Task: estimate the r2SCAN meta-GGA result for a (110)-oriented surface of clinocervantite (antimony tetroxide) (7.9 Å thick layer).
Answer: mean nearest-neighbor separation 1.955 Å, film thickness (nucleus to nucleus) 6.887 Å and min. internuclear distance 1.925 Å

Task: estimate the DFT (PBEsol) result for aluminum replacing iron (AlFe) in cadmium ferrite (CdFe<sub>2</sub>O<sub>4</sub>) (I4<sub>1</sub>/amd) (on 1 of 8 sublattice sites).
Answer: total spin moment m<sub>s</sub> of the cell 4.995 μB and maximum site-projected spin moment 3.734 μB

Task: estimate the PBE+D3(BJ) result for the (001) CrB-type calcium monosilicide surface (Cmcm) (7.7 Å thick layer).
Answer: surface energy σ 1.08 J m⁻²

Task: estimate the DFT (PBE) result for Pb<sub>2</sub>SeTe (R-3m) (remark: doubtful: it includes the strain energy of another functional's geometry).
Answer: ΔH<sub>f</sub> -0.47 eV per atom

Q: What does PET-OMAD-S (machine-learned potential) give for the (10-10) hexagonal Laves phase zirconium dialuminide surface (13.7 Å thick layer)?
A: The surface energy σ is 1.75 J m⁻².

Q: What does DFT (PBEsol) give for Se<sub>3</sub>Te<sub>2</sub>Zn<sub>5</sub> (Imm2)?
A: The shear sound speed (polycrystalline) is 2.194 km/s and the Debye temperature from elastic constants is 251.2 K.

Task: estimate the PET-OMAD-S (machine-learned potential) result for the (11-20) surface of Y2ScGaN4 (R3m) (4.9 Å film).
Answer: surface energy σ 2.31 J m⁻²

Q: What does DFT (PBEsol) give for the (11-20) Al<sub>2</sub>AsP surface (R3m) (13.9 Å thick layer)?
A: The computed smallest direct gap is 1.221 eV.

Task: estimate the DFT-LDA result for zinc replacing gold (ZnAu) in AgAu (R-3m) (Zn doping level: 12.5%).
Answer: DOS within ~0.4 eV of E<sub>F</sub> 0.307 states/eV per atom

Task: estimate the MACE-MPA-0 (machine-learned potential) result for Sn substituting for Ga (next to 3 As and 1 P) in Ga5PAs4 (I-4) (1 in 15).
Answer: substitution energy 0.88 eV

Task: estimate the LAK result for the (110) zinc-blende indium arsenide surface (17.2 Å thick layer) (remark: doubtful: it includes the strain energy of another functional's geometry).
Answer: surface energy σ 0.58 J m⁻²
Experiment gives it a surface energy of 0.43 J/m² (single crystal, (110) face, indentation).

Task: estimate the SCAN result for cadmium replacing lithium (CdLi) in cubic lithium sulfide (on 1 of 32 sublattice sites).
Answer: total spin moment m<sub>s</sub> of the cell 1 μB and maximum site-projected spin moment 0.181 μB

Task: estimate the rigid-ion Morse (force field) result for the (010) surface of ZrGeO4 (Cmmm) (6.8 Å film).
Answer: surface energy σ 2.03 J m⁻²

Q: What does revTPSS give for a two-dimensional (2D) nanosheet of Ga<sub>3</sub>In<sub>3</sub>Se<sub>4</sub>Te<sub>2</sub> (Cm) (1-layer slab)?
A: The electron effective mass m* is 0.19 m_e.

Task: estimate the SCAN result for the (001) Mg<sub>2</sub>O<sub>3</sub>Zn surface (Immm) (18.1 Å thick layer).
Answer: ionization potential 4.60 eV

Task: estimate the rev-vdW-DF2 result for a two-dimensional (2D) nanosheet of hexagonal molybdenum ditelluride (3L).
Answer: hole conductivity effective mass (directional harmonic mean) 1.983 m_e

Q: What does DFT (PBE) give for FHfN (Pmn2<sub>1</sub>)?
A: The wavenumber of the lowest-lying optical phonon at the Brillouin zone centre (negative if imaginary) is 94.41 cm^-1.

Q: What does PBE+D3(BJ) give for arsenic replacing selenium (AsSe) (site 5 of 5) in Nb<sub>4</sub>S<sub>3</sub>Se<sub>5</sub> (P3m1) (on 1 of 15 sublattice sites)?
A: The a-axis lattice constant is 3.381 Å, the lattice parameter c is 23.54 Å, the avg. dopant–NN distance (3 neighbors) is 2.610 Å and the relative change in volume per atom is -0.942 %.

Task: estimate the r2SCAN meta-GGA result for the (110) CTaTi surface (Imma) (8.7 Å thick layer).
Answer: computed E<sub>g</sub> 0.00 eV

Task: estimate the HSE06 hybrid DFT result for potassium fluoride (KF) (Fm-3m).
Answer: computed E<sub>g</sub> 8.31 eV
When it is measured, the band gap is 10.7 eV (rocksalt).

Task: estimate the PET-OMAD-S (machine-learned potential) result for the (110) chalcopyrite cadmium silicon arsenide surface (6.3 Å thick layer).
Answer: surface energy σ 0.61 J m⁻²

Q: What does PET-OMat-S (machine-learned potential) give for lead replacing aluminum (PbAl) in AlIn<sub>2</sub>Sb<sub>3</sub> (P3m1) (on 1 of 4 sublattice sites)?
A: The substitution energy is 0.58 eV.

Q: What does r2SCAN meta-GGA give for the (110) rock-salt tin selenide surface (12.6 Å thick layer)?
A: The conduction band minimum below the vacuum level is 3.79 eV.
Measurements on SnSe (orthorhombic (GeS-type, Pnma)) find an electron affinity of 4.03 eV ((100) face, photoemission plus optical absorption).

Q: What does SevenNet-l3i5+D3(BJ) (machine-learned potential) give for the (100) MgO<sub>2</sub>Pb surface (P4/nmm) (4.8 Å thick layer)?
A: The surface energy σ is 1.22 J m⁻².

Task: estimate the DFT-LDA result for a (100) film of Ga2Al2P3Cl3 (about 10 Å thick (on the ordered crystal's own axes), with Sb for the outermost P).
Answer: conduction band minimum below the vacuum level 3.99 eV

Q: What does LAK give for a neutral carbon vacancy (VC) (site 3 of 3) in moissanite-6H (silicon carbide) (48-atom supercell)?
A: The computed maximum gap around the Fermi energy is 0.982 eV and the computed energy of the lowest unoccupied state relative to the highest occupied state is 0.055 eV.
Measurements on undoped SiC (6H, P63mc) find a band gap of 3.0 eV (indirect).

Q: What does DFT (PBEsol) give for silicon replacing phosphorus (SiP) (site 4 of 4) in AsGa<sub>2</sub>In<sub>3</sub>P<sub>4</sub> (R3m) (Si doping level: 25%)?
A: The a-axis lattice constant is 4.073 Å, the lattice parameter c is 50.39 Å, the avg. dopant–NN distance (4 neighbors) is 2.499 Å and the relative change in volume per atom is 1.498 %.

Task: estimate the DFT (PBEsol) result for the (100) Co<sub>2</sub>NiSi<sub>6</sub> surface (I4/mmm) (3.8 Å thick layer).
Answer: work function φ 4.79 eV

Q: What does DFT-LDA give for a neutral scandium vacancy (VSc) (site 2 of 2) in InN<sub>2</sub>Sc (P-1) (24-atom supercell) (remark: doubtful: the moment doesn't fit the electron count, so bands are partly filled on this k-mesh)?
A: The computed maximum gap around the Fermi energy is 1.254 eV and the computed energy of the lowest unoccupied state relative to the highest occupied state is 0.000 eV.

Q: What does DFT (PBEsol) give for tellurium replacing phosphorus (TeP) in Al<sub>2</sub>As<sub>2</sub>GaP (Cm) (on 1 of 6 sublattice sites) (remark: doubtful)?
A: The substitution energy is 1.32 eV.

Task: estimate the DFT-LDA result for Mn2FeSn (Ama2) (remark: doubtful: it includes the strain energy of another functional's geometry).
Answer: ΔH<sub>f</sub> 0.21 eV per atom

Q: What does DFT (PBE) give for the (100) Co<sub>2</sub>FeNi<sub>2</sub> surface (C2/m) (7.1 Å thick layer)?
A: The DOS within ~0.2 eV of E<sub>F</sub> is 1.155 states/eV per atom, the spin polarisation of the electronic states near the Fermi level is -72.18 % and the maximum site-projected spin moment is 2.747 μB.